monoclinic ZnGaGeN3 in P21, monoclinic / HSE06 / computed direct band gap: 3.10 eV / bandgap calculated with spin–orbit coupling (SOC): 3.10 eV; vs experimental value: ZnGaGeN3 (alloy, P63mc): band gap 3.03 eV (diffuse reflectance)
WMoGe2As2 in Cm / HSE06 / computed direct band gap: 0.37 eV / density ρ: 9.60 g cm⁻³ / ΔE vs. competing phases: 15 meV per atom
monoclinic WO2 (tungsten oxide) in P21, monoclinic / HSE06 / computed direct band gap: 1.36 eV / density ρ: 11.07 g cm⁻³ / ΔE vs. competing phases: 6 meV per atom; vs experimental value: WO2 (P21/c): density 10.8 g/cm³
rhombohedral MgIn2SnO6 (magnesium indium tin oxide) in R3, rhombohedral / HSEsol / computed direct band gap: 3.76 eV / density ρ: 6.67 g cm⁻³ / ΔE vs. competing phases: 24 meV per atom